Crystal, Symmetry, System, Theory, Remark, Volume [Å³/atom], experiment
Ba2LaTaO6, R-3, -0.75% uniaxial strain along [0001], DFT-PBE, -, 16.5, -
Mo3ReS5Se3, Pm, +1.5% biaxial strain in the (001) plane, PBE+D3(BJ), -, 18.3, -
BiS4V, P2/m, -, PBE+D3(BJ), -, 20.2, -
AsBi3O7, P-1, -, SevenNet-0+D3(BJ) (machine-learned potential), -, 14.1, -
KLiBi2O6, R3, -, DFT-PBE, -, 14.8, -
Si3Ge3N8, Pm, +1% biaxial strain in the (001) plane, CHGNet 0.3.0 (machine-learned potential), -, 11.8, -
O3SnZn, R32, -, DFT-PBE, -, 11.9, -
KH2PO3Te, Cm, -, DFT-PBEsol, -, 16.3, -
Ni7PtSi8, Cm, at 7.5 GPa, GFN1-xTB (tight binding), doubtful: it relaxed to a cell whose proportions differ from the given one's by over 8%, 13.3, -
tetragonal Si2W, I4/mmm, -, DFT-PBE, -, 13.7, volume 13.48 Å³/atom (diffraction)
Co3PdPt3Zn, P4mm, -, DFT-PBEsol, -, 13.1, -
Bi-II, -, -, RPBE, -, 35.5, Bi (R-3m): volume 35.38 Å³/atom (diffraction)
PtSi4Ta3, Pm, -, DFT-r2SCAN, -, 15.3, -
Mo2Nb2W, I4/mmm, -3% uniaxial strain along [100], DFT-PBE, -, 16.4, -
MoN4Zr3, Cmmm, at 6 GPa, DFT-PBEsol, -, 11.0, -
Mo3TaW2, Pm, -, EAM (force field), -, 16.1, -